Computed values

NbAl8 [I4/mmm] | DFT-HSE06 | atomic volume 16.3 Å^3/atom
LuScCu2O2Se2 [P4mm], at 5 GPa | DFT-HSE06 | atomic volume 14.7 Å^3/atom
Ra4SrTe5 [R-3m] | DFT-PBEsol | atomic volume 43.6 Å^3/atom
Zr2IrNi3Si4 [P-4m2] | DFT-r2SCAN | atomic volume 14.0 Å^3/atom
TaTiW4 [C2/m], +0.8% uniaxial strain along [010] | DFT-r2SCAN | atomic volume 16.3 Å^3/atom
LaNiO2 [P4/mmm] | DFT-r2SCAN | atomic volume 13.1 Å^3/atom
CaMgPd2Si2 [P-3m1], +1% uniaxial strain along [11-20] | PET-OMAD-S (machine-learned potential) | atomic volume 17.9 Å^3/atom
FeZn2Al6 [P-62m] | DFT-r2SCAN | atomic volume 14.5 Å^3/atom
In2BiSe [Fd-3m] | DFT-r2SCAN | atomic volume 27.9 Å^3/atom
Al5N2PAs2 [R3m], R3m order with 20% unlike pairs | DFT-PBEsol | atomic volume 16.9 Å^3/atom
Ba6Se4S [C2/m], +2% biaxial strain in the (100) plane | DFT-r2SCAN | atomic volume 40.1 Å^3/atom
Ru2NiAl [Fm-3m] | DFT-PBEsol | atomic volume 12.6 Å^3/atom
C3H6N8 [P-1] | r²SCAN+D3(BJ) | atomic volume 8.3 Å^3/atom [expt.: volume 8.57 Å³/atom (150 K, diffraction)]
MnP-type ZrTe [Pnma], at 3 GPa | MS-PBEl | atomic volume 23.6 Å^3/atom [expt.: ZrTe (Pnma) at ambient pressure: volume 24.20 Å³/atom (293 K, diffraction)]
Nb4CrFeB4 [P4/m] | DFT (LDA) | atomic volume 10.9 Å^3/atom
ordered GeSe0.25Te0.75 [Cm] | DFT-HSE06 | atomic volume 26.5 Å^3/atom
Pb2CdSnS4 [P4mm], +1.5% biaxial strain in the (001) plane | PET-OMat-S (machine-learned potential) | atomic volume 25.9 Å^3/atom
Cu3Co5 [Pmm2] | MACE-MPA-0 (machine-learned potential) | atomic volume 11.3 Å^3/atom
ZnHg4Se2Te3 [I-4m2] | SevenNet-l3i5 (machine-learned potential) | atomic volume 32.9 Å^3/atom
double perovskite LiLa2NbO6 | SevenNet-0 (machine-learned potential) | atomic volume 13.3 Å^3/atom
wurtzite-stannite Cu2CdGeS4 [Pmn21], +1% biaxial strain in the (010) plane | DFT-r2SCAN | atomic volume 20.0 Å^3/atom [expt.: unstrained Cu2CdGeS4 (Pmn21): volume 19.85 Å³/atom (diffraction)]
MoFe4Au [F-43m], +1% biaxial strain in the (001) plane | DFT-PBEsol (remark: doubtful) | atomic volume 12.4 Å^3/atom
Ba5Ga6 [P-6m2] | DFT-HSE06 | atomic volume 31.2 Å^3/atom
Sc3Ag3VS8 [R-3m] | PET-OMat-S (machine-learned potential) | atomic volume 20.3 Å^3/atom